DFT-r2SCAN run on INaO3 (space group Pmn21) finished: onset of strong absorption (10 per μm) = 3.695 eV, reflectance at 589 nm = 10.86 %, refractive index at 589 nm = 1.983, extinction coefficient at 589 nm = 0.000, refractive index at 193 nm = 1.817, extinction coefficient at 193 nm = 0.940 [measured: INaO3 (orthorhombic, Pnma): refractive index 1.63 (at 589 nm, middle principal value)]
PET-OMAD-S (machine-learned potential) run on SnSi5 (tin silicide) (space group I-4m2), under 3 GPa finished: volume = 21.3 Å³ per atom
DFT-PBEsol run on Zr-Nb-V compound ZrNbV4 (space group F-43m), uniaxial [111] strain of +1%, laterally clamped finished: lowest optical phonon at the zone centre (negative if imaginary) = 169.3 cm⁻¹
r²SCAN+D3(BJ) run on FNS (space group P-421c), under 1 GPa finished: change in volume = -5.302 %
DFT (LDA) run on Cu2InGaS4 (copper indium gallium sulfide) (space group I-4) finished: calculated smallest direct gap = 2.169 eV
CAM-B3LYP run on CdF2I2Rb2 (space group I4/mmm), (001) biaxial strain, ε = -1.5% finished: calculated band gap = 6.37 eV
DFT-HSE06 run on Al4P3Sb (space group Amm2), +2% uniaxial strain along [100] finished: calculated smallest direct gap = 1.259 eV
optB88-vdW run on K2PbZnF6 (space group Fm-3m) finished: formation energy = -2.73 eV per atom
MS0 run on Zr2VC3 (zirconium vanadium carbide) (space group I4/mmm) finished: density of states within about 0.2 eV of the Fermi level = 0.358 states/eV per atom
DFT (LDA) run on W-Pt compound W2Pt3 (space group I4/mmm) finished: density of states within about 0.2 eV of the Fermi level = 0.750 states/eV per atom
MACE-MPA-0 (machine-learned potential) run on Cu-Al compound Cu3Al (space group I4/mmm) finished: lowest optical phonon at the zone centre (negative if imaginary) = 138.9 cm⁻¹
DFT-HSE06 run on AlCo2NiPtSi (space group I212121), (100) biaxial strain, ε = -1.5% finished: calculated band gap = 0.00 eV
DFT-HSE06 run on Mg2PbSe4 (magnesium lead selenide) (space group I-42m) (remark: doubtful) finished: mean electron effective mass = 0.65 electron masses
SevenNet-0 (machine-learned potential) run on CSnZr2 MAX phase (space group P63/mmc) finished: volume = 18.3 Å³ per atom
MACE-MPA-0 (machine-learned potential) run on CuSSb (space group Pmn21) (remark: without LO-TO splitting) finished: highest zone-center phonon frequency = 269 cm⁻¹
evGW@r²SCAN run on VO4 (vanadium oxide) (space group C2/c) finished: calculated band gap = 3.59 eV
vdW-DF-C09 run on BrFISc (space group R3m) finished: bulk modulus = 42 GPa
r²SCAN+rVV10 run on O2Se (space group P212121) finished: volume = 14.3 Å³ per atom [measured: O2Se (P42/mbc): volume 14.58 Å³/atom (139 K, diffraction)]
DFT-PBEsol run on IrCuGa4 (space group I422) finished: bulk modulus = 130 GPa
PBE0 run on ilmenite CdSnO3 (space group R-3) finished: calculated smallest direct gap = 3.571 eV [measured: band gap 3.07 eV (ilmenite)]
SevenNet-0 (machine-learned potential) run on Pb2AlTaO6 (lead aluminum tantalum oxide) (space group Pmm2) finished: volume = 12.6 Å³ per atom
vdW-DF3-opt2 run on HfAuMg2 (space group F-43m) (remark: without LO-TO splitting) finished: highest zone-center phonon frequency = 285 cm⁻¹
DFT-PBEsol run on FGeSr (space group R-3m) finished: calculated smallest direct gap = 0.558 eV
DFT (LDA) run on La-Sr-Mg compound LaSrMg4 (space group F-43m) finished: density of states within about 0.2 eV of the Fermi level = 0.745 states/eV per atom
DFT-PBEsol run on BIn3N2P2 (space group P-4m2) finished: density of states within about 0.2 eV of the Fermi level = 0.120 states/eV per atom, shear modulus (Hill average) = 47.26 GPa, Young's modulus (Hill average) = 124.8 GPa, elastic constant C11 = 168.8 GPa, elastic constant C12 = 75.15 GPa, elastic constant C13 = 92.92 GPa
M11 run on BIn2P3 (space group I-4m2), (001) biaxial strain, ε = -0.5% finished: calculated smallest direct gap = 5.484 eV
DFT-HSE06 run on ordered Sn0.5Ge0.5Se2 (space group Cmmm) finished: volume = 25.9 Å³ per atom
MS1 run on Sr2GaNbO6 (space group I4/m) finished: formation energy = -2.82 eV per atom
r²SCAN+SOC run on Al4GaInP2Sb4 (space group Cm) finished: calculated band gap = 0.92 eV
r²SCAN+rVV10 run on Nb-Co-Ga compound NbCoGa2 (space group P4/mmm), ε_[100] = -1%, uniaxial finished: net magnetic moment = 0.15 μB per atom
WC run on ZnP2 (zinc phosphide) (space group P63/mmc) (remark: doubtful) finished: density of states within about 0.2 eV of the Fermi level = 0.339 states/eV per atom
rVV10 run on NdHI2 (space group P63/mmc), +1.5% shear strain between [11-20] and [0001] finished: net magnetic moment = 0.75 μB per atom